DFT results

| compound | space group | expt. | theory | result |
|---|---|---|---|---|
| lithium beryllium germanide (LiBeGe) | F-43m, no. 216 | - | anisotropic Eliashberg theory in PBEsol | superconducting transition temperature from anisotropic Eliashberg theory 2.9 K |
| BiAlSeCl4 | I-4, no. 82 | volume = 28.73 Å³/atom (diffraction) | r²SCAN+rVV10 | atomic volume 28 Å^3/atom |